Calculated properties

ZrCl4 (P2/c), -1.2% uniaxial strain along [100] | PBE+D3(BJ) | lattice constant a 6.249 Å | lattice constant b 7.438 Å | lattice constant c 6.199 Å | density 2.823 g/cm³ | mean distance to the nearest neighbour 2.394 Å | shortest distance from Zr to its first shell of neighbours 2.325 Å; vs observed: ZrCl4 (P2/c): a = 6.361, b = 7.407, c = 6.256 Å (X-ray diffraction, on the paper's own axes); unstrained ZrCl4 (P2/c): density = 2.8 g/cm³ (298 K)
2H-MoTe₂, biaxially strained by +2% in the (0001) plane, cell otherwise fixed | HSE06@PBE | calculated smallest direct gap 1.371 eV; vs observed: MoTe2 (P63/mmc): smallest direct gap = 1.06 eV (roughly, as the A exciton's energy, at an unstated temperature, by spectroscopic ellipsometry, on exfoliated multilayer flakes)
WCrO₄ (P4̄2₁m, No. 113) | DFT-r2SCAN | calculated band gap 0.42 eV
AuScHg₂ (Fm3̄m, No. 225) | PET-MAD-S 1.6 (machine-learned potential) | bulk modulus 87 GPa
TaMo₆ (Fmmm, No. 69) | PET-MAD-S 1.6 (machine-learned potential) | bulk modulus 174 GPa
GeSi₂N₄ (Cc, No. 9), -1.5% (001) biaxial strain | GFN1-xTB (tight binding) | mean electron effective mass 0.72 m_e
ScB₇P₈ (Pmm2, No. 25) | r2SCAN+D3(BJ) | density 2.438 g/cm³ | mean distance to the nearest neighbour 1.907 Å | lattice constant a 3.290 Å | lattice constant b 13.72 Å | lattice constant c 5.561 Å | mean distance from the Sc site to its 3 nearest neighbours 2.342 Å
MgIr6Ga6 (P6/mmm) | MACE-MPA-0 (machine-learned potential) (remark: without LO-TO splitting) | highest zone-center phonon frequency 267 cm-1
Cu6Hg3As4S12 (R3), -3% uniaxial strain along [0001], other dimensions held | HSEsol | calculated band gap 1.37 eV
MgSnBi2 (R3m) | PET-OMat-S (machine-learned potential) | elastic constant C44 7.55 GPa | Poisson's ratio (Hill average) 0.352 | longitudinal speed of sound in a polycrystal 2.482 km/s | transverse speed of sound in a polycrystal 1.185 km/s | elastic Debye temperature 122.8 K
FeCoPtNi (Pmmm, No. 47) | PET-OMat-S (machine-learned potential) | volume 12.4 Å³/atom
SnSi₅Ge₆ (Pm, No. 6), ε_[100] = -1.6%, uniaxial | DFT (LDA) (remark: doubtful: the gap is so narrow that the bands may be inverted) | hole mass (harmonic mean over directions) 0.149 m_e
cubic SrTiO₃ (Pm3̄m, No. 221) | DFT (LDA) | mean electron effective mass 0.52 m_e; vs observed: electron mass = 1.3 m_e (density-of-states, degenerate n-type, Schottky barrier tunnelling)
Fe₂Pt₃Ni (P2/m, No. 10), under +1.5% shear between [001] and [010] | DFT-PBEsol | net magnetic moment 1.30 μB/atom
NbMo (Pm3̄m, No. 221) | AM05 | calculated band gap 0.00 eV
Y₂O₃ (P4̄m2, No. 115) | DFT-r2SCAN | volume 15.6 Å³/atom; vs observed: Y2O3 (Ia-3): volume = 14.91 Å³/atom (diffraction)
MgMn6Ga3As3 (P-6m2), +1.6% biaxial strain in the (0001) plane | DFT-PBE | density of states within about 0.4 eV of the Fermi level 0.570 states/eV per atom | spin polarisation near the Fermi level -19.10 % | largest spin moment on one atom 2.213 μB | energy relative to the unstrained cell 6.018 meV/atom | mean in-plane stress, positive in tension 4.064 GPa
InAg₇O₄ (C2/m, No. 12) | DFT-PBEsol | volume 17.7 Å³/atom
TiSn₂S₆, nanosheet | DFT-PBEsol | calculated band gap 0.51 eV
TiTaCSi (R3m, No. 160), pressurized to 1.5 GPa | SevenNet-l3i5 (machine-learned potential) | volume 13.2 Å³/atom
CuAl₃ (R3̄m, No. 166), +1.5% (112̄0) biaxial strain | PET-OMat-S (machine-learned potential) | volume 15.2 Å³/atom
AlN (Fm3̄m, No. 225) | DFT-PBE | bulk modulus 252 GPa; vs observed: bulk modulus = 221 GPa (rocksalt)
IrCu (R3̄m, No. 166) | PET-OMAD-S (machine-learned potential) | lowest optical phonon at the zone centre (negative if imaginary) 131.8 cm⁻¹
KLaTi₂O₆ (P4/mmm, No. 123), under +1.2% shear between [100] and [001] | DFT-PBEsol | lowest optical phonon at the zone centre (negative if imaginary) 32.70 cm⁻¹ | mean electronic relative permittivity 6.462 | long-wavelength refractive index (mean over directions) 2.542